Calculated properties

| Formula | Symmetry | measured | Functional | Remark | K_HSE06 [GPa] | Modulus of rigidity from HSE06 [GPa] | Modulus of elasticity (HSE06) [GPa] |
|---|---|---|---|---|---|---|---|
| LiScS2 | R-3m | - | HSE | - | 59 | 39 | 95 |
| KLaO2 | R-3m | - | HSE | - | 71 | 39 | 98 |
| 2H-LiTaS2 | - | - | HSE | - | 93 | 66 | 161 |
| Na2O2 | P-62m | - | HSE | - | 54 | 33 | 81 |
| RbZn4As3 | P4/mmm | - | HSE | - | 35 | 20 | 50 |
| SrZr(BO3)2 | R-3 | - | HSE | - | 107 | 49 | 127 |
| RbSc(CO3)2 | R-3m | - | HSE | - | 47 | 27 | 67 |
| ordered InGa0.5Al0.5O3 | P-6m2 | - | HSE | - | 204 | 92 | 240 |
| CsNO3 | R3m | CsNO3 (P31): bulk modulus 19.2 GPa | HSE | relaxed again to a c axis 33% longer than its try's | 11 | 5 | 12 |
| RbUO3Cl | P21/m | - | HSE | relaxed again to a c axis 13% longer than its try's | 27 | 10 | 26 |
| BaAg2S2 | P-3m1 | - | HSE | - | 52 | 23 | 61 |
| GeO2 | Pnma | GeO2 (P42/mnm): bulk modulus 259 GPa (single crystal, ultrasonics); GeO2 (amorphous): shear modulus 18 GPa; GeO2 (amorphous, glass): Young's modulus 43.3 GPa | HSE | - | 159 | 93 | 233 |
| NaBeAs | P63/mmc | - | HSE | - | 48 | 36 | 87 |
| double perovskite NaBa2IO6 | - | - | HSE | - | 84 | 51 | 126 |
| La2O2Te | I4/mmm | - | HSE | - | 72 | 36 | 93 |
| rock-salt CdS | - | CdS (P63mc): bulk modulus 64.3 GPa, Young's modulus 45 GPa; CdS (hexagonal, P63mc): shear modulus 15 GPa (293 K, polycrystal average from single-crystal data) | HSE | - | 81 | 38 | 98 |
| Rb2HgGeTe4 | I-42m | - | HSE | - | 16 | 7 | 19 |